When SiSn (P3m1) (-1.2% biaxial strain in the (10-10) plane) is calculated with PBEsol, the V/N is 26.5 Å^3/atom.

We ran optB88-vdW on Ga2IClBr4 (P1) and found that its hole conductivity effective mass (directional harmonic mean) is 1.163 m0.

When Ge2Si3C3 (P3m1) is calculated with LDA, the V/N is 12.3 Å^3/atom.

When hexagonal-diamond Ge (P63/mmc) (+3% shear strain between [0001] and [11-20]) is calculated with PBEsol, the calculated band-gap energy is 0.00 eV.

When LiMgBO3 (P-1) is calculated with MACE-MPA-0+D3(BJ) (machine-learned potential), the G_VRH is 48.65 GPa, the modulus of elasticity (Hill average) is 125.0 GPa, the Poisson's ratio (Hill) is 0.284, the longitudinal sound velocity vl (polycrystalline) is 7.893 km s⁻¹, the transverse sound velocity vt of the polycrystalline aggregate is 4.334 km s⁻¹ and the elastic Debye temperature θD is 676.3 K.

When CaCdAgIn intermetallic (F-43m) is calculated with HSE06 (remark: without LO-TO splitting), the ω_max(Γ) is 190 cm⁻¹.

When magnesium zirconium oxide (Mg2ZrO4) (C2/m) is calculated with r2SCAN, the hole conductivity effective mass (directional harmonic mean) is 0.995 m0.

We ran r2SCAN on Sr2Pt3Cu intermetallic (R-3m) and found that its V/N is 19.5 Å^3/atom.

We ran HSE06 on AgCo4Sn intermetallic (F-43m) and found that its calculated band-gap energy is 0.00 eV.

When CsRbMg2Bi2 intermetallic (P4mm) is calculated with MACE-MPA-0 (machine-learned potential), the highest Γ-point phonon frequency of the simulation cell is 226.2 cm⁻¹ and the formation energy referenced to the P4/nmm phases of CsMgBi and RbMgBi is 1.776 meV/atom.

When sodium gallium iodide (Na2GaI3) (Immm) is calculated with WC, the hole conductivity effective mass (directional harmonic mean) is 0.548 m0.

We ran TM on NaLaVO4 (P4/nmm) (-1.5% uniaxial strain along [001]) (remark: not the ground state) and found that its total magnetic moment per atom is 0.14 Bohr magnetons per atom.

When PbCd3Se2S2 (C2) is calculated with r2SCAN, the V/N is 28.9 Å^3/atom.

In the lab, YZn (Pm-3m) shows a C11 of 99.7 GPa (single crystal, single-crystal measurement), a C12 of 46.5 GPa (single crystal, single-crystal measurement) and a C44 of 47.3 GPa (single crystal, single-crystal measurement). When B2 YZn (Pm-3m) is calculated with PET-OMAD-S (machine-learned potential), the G_VRH is 30.30 GPa, the modulus of elasticity (Hill average) is 77.68 GPa, the elastic modulus C11 is 83.12 GPa, the elastic modulus C12 is 47.38 GPa, the elastic modulus C44 is 43.17 GPa and the Poisson's ratio (Hill) is 0.282.

When rock-salt MgSe (Fm-3m) (-3% [111] uniaxial strain) is calculated with PET-OMat-S (machine-learned potential), the lowest zone-center optical phonon frequency (negative if imaginary) is 184.1 cm⁻¹.

When scandium nitride (Sc3N2) (P-3m1) (biaxially strained by +0.5% in the (0001) plane) is calculated with v2-sregTM, the average DOS within approximately ±0.2 eV of the Fermi level is 0.322 states/eV per atom.